formula & symmetry & case & theory & remark & result & lab value \\
\hline
K3VO4 & #31 & - & r2SCAN & or more & largest principal effective mass of holes 50 m0 & - \\
Ca2Pt2Cd & Immm & - & r²SCAN+rVV10 & - & magnetization M 0.0 μ_B/atom & - \\
Li2PdCl5 & #12 & - & r²SCAN+rVV10, for the best-conducting or the mean polarisation & - & ħω at interband Im ε = 1 (best-conducting or mean polarization) 1.94 eV; lowest plasmon energy ħω_p (highest-conductivity or averaged polarization) 2.89 eV & - \\
M'-type YTaO4 & - & - & evGW0 from r²SCAN & - & evGW0 direct band gap 7.02 eV & YTaO4 (C2/c): optical gap 5.0 eV (single crystal, absorption edge from Tauc plots of polarized transmittance) \\
BaAl2Se4 & Cccm & gap: G0W0, wavelength: 230, thickness: 500 & r²SCAN with independent particles and G0W0's gap & - & difference in optical absorption threshold between polarizations 0.14 eV; α(230 nm) 6.00 per μm; ε_∞ (IPA) 4.45; Abbe number 25.3 & - \\
MgZnO2 & #141 & - & HSE06 & - & calculated direct gap E_g^dir 4.88 eV; D_calc 5.31 g/cm3; decomposition energy (negative if stable) 61 meV/atom & MgZnO2 (alloy, P63mc): band gap 4.5 eV (film) \\
Li3Ni2Si2 & #166 & - & PBEsol & - & ρ_ph(300 K) along the most conductive axis 7.05 μΩ-cm; ratio of the resistivity along the least conductive direction to that along the most conductive 2.04; phonon-limited electrical resistivity at 77 K from the Ziman formula 0.96 μΩ-cm; phonon-limited temperature coefficient of resistivity α (300 K) 0.40 % per K; Drude relaxation time at room temperature 17.9 fs; plasma frequency (PBEsol) 5.67 eV & - \\
Zn3SeS2 & #44 & - & HSE06 & - & ΔE_f -0.9 eV per atom & - \\
NaRhO2 & #186 & temperature: 300 & PBEsol & - & largest principal value of the PBEsol BTE lattice thermal conductivity tensor at room temperature 36.29 W/m·K; PBEsol lattice thermal conductivity along the least conductive direction at room temperature 5.90 W/m·K; ratio of highest to lowest directional phonon thermal conductivity at room temperature calculated with PBEsol 6.2; average lattice thermal conductivity of the isotopically pure crystal at room temperature (BTE, PBEsol) 26.19 W/m·K; mean frequency-normalised phonon broadening at room temperature from Boltzmann transport with the PBEsol functional 0.9 %; mean free path at which the normalised cumulative κ_ph reaches 0.5 at room temperature in PBEsol BTE calculations 32.6 nm & - \\
ScHO & #109 & - & r²SCAN, of the electrons alone, at long wavelengths & - & n 1.975; optical anisotropy Δn 0.004 & - \\
ZrTiGe & #139 & - & r2SCAN & - & ΔE_f -0.8 eV per atom & - \\
Cs9Au2 & #148 & - & r2SCAN & - & D_calc 2.49 g/cm3; cohesive energy of the solid 1.26 eV per atom; total DOS at the Fermi energy 1.135 per eV per atom & - \\